Computed values

A neutral Sn vacancy in KSn2I4Br (space group Cmcm) was studied in DFT-r2SCAN, where its change of the net moment by a vacancy equals 0.00 μB.
monoclinic dititanium trioxide (Ti₂O₃) (space group Cc, monoclinic) was studied in r2SCAN+U, where its bulk modulus equals 127 GPa. When Ti2O3 (R-3c) is measured, the bulk modulus is 206 GPa (powder, synchrotron X-ray diffraction in a diamond anvil cell).